Computed values

r²SCAN predicts that a sheet of Ge$_{2}$SeTe has a theoretical smallest direct gap of 0.826 eV.
r2SCAN0 gives zinc-blende SnC a theoretical smallest direct gap of 2.455 eV.
HSE gives ZnGeN2 (P3m1) (+2.25% biaxial strain in the (0001) plane, other dimensions held) a theoretical smallest direct gap of 0.273 eV. In the lab, unstrained ZnGeN2 (Pna21) shows a band gap of 3.4 eV (photoluminescence).
revPBE gives MoWO6 (P4mm) (+3% uniaxial strain along [100], other dimensions held) a theoretical smallest direct gap of 0.230 eV.
GGA-PBE gives corundum-type In$_{2}$O$_{3}$ a theoretical smallest direct gap of 1.051 eV. As measured, In2O3 (Ia-3) has an optical gap of 3.75 eV (undoped).
HSE predicts that BaSrHfPbO6 (Pmmm) (on the lattice of BaSrHfTiO6) has a theoretical smallest direct gap of 4.386 eV.
HSE06@PBE gives α-PbO2-type SnO$_{2}$ ((010) in-plane biaxial strain of -1%) a theoretical smallest direct gap of 3.130 eV. Experiment gives SnO2 (Pbcn) a band gap of 3.74 eV (film, optical transmission).
DFT-LDA predicts that CsRbPdIBr5 (Imm2) (+4.5% shear strain between [010] and [100]) (remark: doubtful: the gap is so narrow that the bands may be crossed or inverted) has a theoretical smallest direct gap of 0.187 eV.
HSE06@PBE gives willemite-II Si3N4 (I-43d) (-1% uniaxial strain along [111]) a theoretical smallest direct gap of 5.659 eV. Experimentally, unstrained Si3N4 (c (cubic), Fd-3m) has a band gap of 4.8 eV.
HSE06@PBE predicts that GaAlPSb (P3m1) has a theoretical smallest direct gap of 0.758 eV.
GGA-PBEsol predicts that KH$_{2}$PO$_{3}$S (Cm) ((100) in-plane biaxial strain of +3%) has a theoretical smallest direct gap of 4.566 eV.
DFT-LDA predicts that Ca$_{3}$SSe$_{2}$ (P$\bar{6}$m2) has a theoretical smallest direct gap of 2.534 eV.